Computed values

Calculations on a (010) slab of Na3In2CoO6 (space group C2/m) (4.7 Å thin film) with PET-MAD-S 1.6 (machine-learned potential) yield a surface energy γ of 1.52 J/m^2.
Calculations on a free-standing 2D crystal of Bi2Sb2SeTe5 (space group Pm) (1 layer thick) with r²SCAN+D3(BJ) yield a calculated band gap of 0.92 eV.
Calculations on a neutral Se vacancy (next to 1 Pt and 2 Ti) in TiPtSe2Te2 (space group Pm) (24-atom cell) with PBE+D3(BJ) yield a mean outward relaxation of the nearest neighbours around the defect of 0.121 Å and a maximum displacement of a host atom from its unrelaxed position of 0.220 Å.
Calculations on a (100) slab of IrPdSi2 (space group Pmn21) (5.2 Å thin film) with r2SCAN (remark: doubtful: it includes the strain energy of another functional's geometry) yield a surface energy γ of 1.92 J/m^2.
Calculations on the (110) surface of zinc-blende ZnS (space group F-43m) (3.9 Å film) with r2SCAN yield an EA of 3.01 eV. Experiment gives it an electron affinity of 3.8 eV ((110) face, photoemission ionisation energy minus band gap).
Calculations on a free-standing 2D crystal of CoNiO4 (space group P2/m) (number of layers: 3) with PBE+D3(BJ) yield a DOS near EF (about ±0.2 eV) of 0.453 states/eV per atom, a spin polarisation near the Fermi level of -83.88 % and a largest on-site spin moment of 0.719 Bohr magnetons.
With PBE, we obtain for a (100) slab of Ga4AlP5 (space group I-4) (17.4 Å thin film) a surface energy γ of 1.12 J/m^2.
Calculations on a free-standing 2D crystal of Sn2Ge2P2IBr with PBE (remark: doubtful: it includes the strain energy of another functional's geometry) yield a mixing enthalpy ΔH_mix with respect to SnGePI and SnGePBr in the same 2D structure of 0.946 meV/atom.
Calculations on neutral Sc_Y in YSc2InN4 (space group C2/m) (cell size N_atoms = 32) with PBE yield a mean outward relaxation of the nearest neighbours around the defect of -0.077 Å and a maximum displacement of a host atom from its unrelaxed position of 0.083 Å.
Calculations on Pt6Ta2Si (space group P-6) with PBE yield a calculated band gap of 0.00 eV.
With MACE-MPA-0 (machine-learned potential), we obtain for TiMoN2 (space group P-3m1) an elastic constant C44 of 136.7 GPa, a Poisson's ratio νH in the Hill approximation of 0.302, a speed of sound (longitudinal, polycrystalline) of 8.977 km/s, a polycrystalline transverse sound velocity of 4.784 km/s and a θD from the mean sound velocity of 740.8 K.
With PBEsol, we obtain for a (11-20) slab of MnFeNi (space group P3m1) (3.7 Å thin film) (remark: doubtful) a work function φ of 4.55 eV.
With PBEsol, we obtain for the (0001) surface of α-quartz SiO2 (space group P3221) (5.5 Å film) a surface energy γ of 2.39 J/m^2. When SiO2 (quartz, P3121) is measured, the mean surface energy is 0.78 J/m² (powder).
With r2SCAN, we obtain for Co2CuAl (space group C2/c) (remark: doubtful: it includes the strain energy of another functional's geometry) a formation enthalpy of -0.09 eV per atom.
Calculations on neutral v_Ti in Ti2InC (space group P63/mmc) (cell size N_atoms = 32) with PBEsol yield a DOS near EF (about ±0.4 eV) of 0.505 states/eV per atom.
Calculations on the (010) surface of Ge2BiSbTe5 (space group Cm) (9.3 Å film) with HSE06 (remark: doubtful: the k-mesh, or the interpolation on it, may be too coarse) yield a calculated band gap of 0.45 eV.
Calculations on a neutral Ge vacancy in SnGeO4 (space group Cmmm) (24-atom cell) with r²SCAN+D3(BJ)-ATM yield a net spin magnetization integrated over the cell of 4 Bohr magnetons and a largest on-site spin moment of 0.521 Bohr magnetons.
With AM05, we obtain for SiGe2N4 (space group I-42d) an average high-frequency dielectric constant of 5.392, a static refractive index n(0) averaged over directions of 2.322 and an optical birefringence (extraordinary minus ordinary) of -0.009.
With PBEsol, we obtain for Cd4MgZnSe2Te4 (space group P3m1) a cell volume per atom of 30.5 Å³ per atom.
Calculations on a (100) slab of TaGa3 (≈10 Å thick, Ga → Cd substitution at the outermost Ga sites) with PBE yield a work function φ of 4.30 eV.
Calculations on Ba4Se3S (space group Pm-3m) with PBEsol+D3 yield a bulk modulus B0 of 43 GPa.
Calculations on Fe2CoPt2Mn3 (space group C2/m) with RPBE yield a total magnetic moment per atom of 2.27 μB/atom.
With PBEsol, we obtain for gamma-SnF2 (space group P41212) a length of lattice vector a of 5.051 Å and a density ρ of 4.985 g/cm3. In the lab, SnF2 (monoclinic, C2/c) shows a density of 4.8749 g/cm³ (single crystal, 293 K, buoyancy).
Calculations on a (100) slab of NaAlSi (space group P4/nmm) (10.2 Å thin film) with r2SCAN yield a DOS near EF (about ±0.2 eV) of 0.126 states/eV per atom.